First-principles data

* ordered Ge$_{0.25}$Si$_{0.75}$O$_{2}$ (C2), under biaxial strain of +1.6% in the (001) plane, other dimensions fixed: WC conduction-band effective mass 0.69 m0
* Mg$_{2}$TiGeO$_{6}$ (R3), ε$_{biax}$ = +1.5% in the (0001) plane: rigid-ion Morse (force field) energy relative to the unstrained structure 6.077 meV per atom, direction-averaged in-plane stress σ$_{ip}$ (positive for tension) 6.189 GPa
* BaCd2P2 (P-3m1), -0.8% biaxial strain in the (0001) plane: PBE (remark: doubtful) conduction-band effective mass 0.10 m0
* NaZn$_{2}$Al$_{2}$ (I4/mmm), applied [001]–[110] shear of +2.4%: LDA DOS near E$_{F}$ (about ±0.2 eV) 0.370 states/eV per atom, energy relative to the unstrained structure 1.135 meV per atom, shear stress σ$_{s}$ 0.759 GPa
* Cd$_{3}$CTe (Pmmm), at 4 GPa: PBE (remark: doubtful) lattice constant b 4.323 Å, shortest C–neighbor distance in the first coordination shell 2.162 Å, maximum first-shell C–neighbour separation r$_{max}$ 2.162 Å
* GeO$_{2}$ (I$\bar{4}$m2), ε$_{biax}$ = -1% in the (100) plane: PBE energy relative to the unstrained structure 0.637 meV per atom, direction-averaged in-plane stress σ$_{ip}$ (positive for tension) -0.438 GPa
* rock-salt ZrN (Fm$\bar{3}$m): PBE volume 12.1 A^3/atom; vs observed: volume = 11.99 Å³/atom (diffraction)
* InBr$_{3}$, nanosheet: PBEsol electron affinity χ 4.25 eV
* TaMo$_{3}$N$_{4}$ (P$\bar{3}$m1): LAK DOS near E$_{F}$ (about ±0.2 eV) 0.355 states/eV per atom
* VCo$_{2}$NiSi$_{2}$ (Pmc2$_{1}$): revPBE (remark: doubtful: it includes the strain energy of another functional's geometry) heat of formation -0.42 eV atom⁻¹
* IrCuAl4 (P4/mmm): PBE volume 17.1 A^3/atom
* rock-salt PbSe (Fm$\bar{3}$m), uniaxially strained by +1.6% along [110]: PBEsol (remark: without LO-TO splitting) top zone-centre optical mode 51 cm-1; vs observed: unstrained PbSe (NaCl type, Fm-3m): zone-centre TO phonon = 44 cm⁻¹ (77 K)
* Ta$_{3}$VO$_{10}$ (Pm), ε$_{biax}$ = +1.2% in the (001) plane: LDA volume 13.2 A^3/atom
* shandite-type Ni3Sn2S2 (R-3m), at 20 GPa: LAK DOS near E$_{F}$ (about ±0.2 eV) 0.347 states/eV per atom
* ordered Ni$_{2}$Ge$_{0.5}$Si$_{0.5}$ (Pmmn), uniaxially strained by +1.6% along [010]: PBE unit-cell edge length a 3.955 Å, lattice constant b 5.123 Å, lattice constant c 6.869 Å, calculated density 8.005 g/cm3, mean nearest-neighbour (NN) spacing 2.364 Å, shortest Ni–neighbor distance in the first coordination shell 2.257 Å
* FePt (Pm$\bar{3}$m): PBE (remark: not the ground state) net spin moment 1.72 μB/atom; vs observed: FePt (P4/mmm): saturation moment per atom = 1.7 μB (magnetization)
* Li$_{2}$CdGeO$_{4}$ (C2/m): PBEsol+D3(BJ) heat of formation -1.77 eV atom⁻¹
* TiFeO$_{3}$ (R3c), ε$_{biax}$ = +0.5% in the (0001) plane: PBE net spin moment 0.00 μB/atom
* stannite Cu$_{2}$CdSnS$_{4}$ (I$\bar{4}$2m), ε$_{biax}$ = -2.4% in the (001) plane: PBEsol volume 20.4 A^3/atom
* VAsO$_{5}$ (P$\bar{1}$), under biaxial strain of +3% in the (001) plane, other dimensions fixed: r²SCANh calculated VBM–CBM gap 2.28 eV
* CoPdCu (P$\bar{3}$m1), ε$_{biax}$ = -0.75% in the (0001) plane: WC DOS near E$_{F}$ (about ±0.2 eV) 0.910 states/eV per atom, spin polarization ratio near the Fermi energy -61.47 %, maximum local spin moment 1.727 μB
* Hf$_{3}$Cr$_{2}$Sn$_{6}$ (Pmmn): PBE heat of formation -0.03 eV atom⁻¹
* ordered In$_{0.5}$Ga$_{0.5}$P$_{0.5}$Sb$_{0.5}$ (Pmm2), at the lattice parameters of InGaAsSb: PBEsol (remark: without LO-TO splitting) top zone-centre optical mode 280 cm-1
* NbC (P63/mmc): PBE DOS near E$_{F}$ (about ±0.2 eV) 0.480 states/eV per atom, ⟨v$_{F}$⟩ 4.248 10⁵ m/s, arithmetic mean of the Voigt and Reuss shear moduli 134.7 GPa, VRH Young's modulus 350.9 GPa, elastic stiffness coefficient c$_{11}$ 536.7 GPa, elastic stiffness coefficient c$_{12}$ 167.7 GPa; vs observed: NbC (Fm-3m): shear modulus = 198 GPa (room-temperature experiment of Brown et al. 1966), Young's modulus = 580 GPa
* SiC (Pmma), at 2 GPa: GFN1-xTB (tight binding) (remark: doubtful: it relaxed to a cell whose proportions differ from the given one's by over 8%) volume 11.4 A^3/atom; vs observed: SiC (R3m) at ambient pressure: volume = 10.33 Å³/atom (diffraction)
* In$_{6}$Se$_{5}$S, nanosheet, uniaxially strained by -1% along a shortest lattice vector: PBEsol calculated min. direct gap 1.822 eV
* TiNbO4 (Cmmm): LAK calculated VBM–CBM gap 0.00 eV
* Be$_{2}$MgZn$_{2}$O$_{5}$ (Cm), ε$_{biax}$ = -3% in the (001) plane: PBEsol maximum first-shell Zn–neighbour separation r$_{max}$ 1.963 Å, lattice strain Δd/d$_{0}$ of the (001) planes 3.945 %
* ordered Ga$_{0.5}$Al$_{0.5}$Sb (P3m1): PBEsol incompressibility 53 GPa
* ordered In$_{0.75}$Ga$_{0.25}$Te$_{0.5}$Se$_{0.5}$ (F222), uniaxially strained by +2% along [001]: WC volume 28.8 A^3/atom
* ordered Sb$_{2}$Se$_{0.5}$Te$_{2.5}$ (P1), ε$_{biax}$ = -0.5% in the (010) plane: HSE06 calculated VBM–CBM gap 0.33 eV
* β-AlNi: LDA+SOC DOS near E$_{F}$ (about ±0.2 eV) 0.411 states/eV per atom, ⟨v$_{F}$⟩ 7.403 10⁵ m/s